Simulation summary

Crystal; Symmetry; Theory; Bulk elastic modulus [GPa]; lab value
rock-salt HfN; Fm-3m; SevenNet-0 (machine-learned potential); 280; bulk modulus 260 GPa
MgZn₂Cd₂O₅; Cm; SevenNet-0 (machine-learned potential); 109; -
In₃P₂Sb; Pm; PET-OMat-S (machine-learned potential); 47; -
W; Im3̄m; LDA; 352; bulk modulus 323 GPa (bcc)
zinc-blende HgTe; -; PBEsol; 42; bulk modulus 43 GPa (zincblende)
PdNiGe₂; P2₁/m; PET-OMat-S (machine-learned potential); 124; -
In₂GaB₂AlAs₆; Cm; PET-MAD-S 1.6 (machine-learned potential); 75; -
Cs2SnBr5Cl; I4mm; PBEsol; 11; -
Al2Ga4P3As3; P1; GFN1-xTB (tight binding); 60; -
ordered SrTe₀.₇₅Se₀.₂₅; Pm3̄m; PBEsol; 37; -
Al₆As₅P; Cm; PET-OMat-S (machine-learned potential); 70; -
InGaS3; R3c; PET-OMAD-S (machine-learned potential); 79; -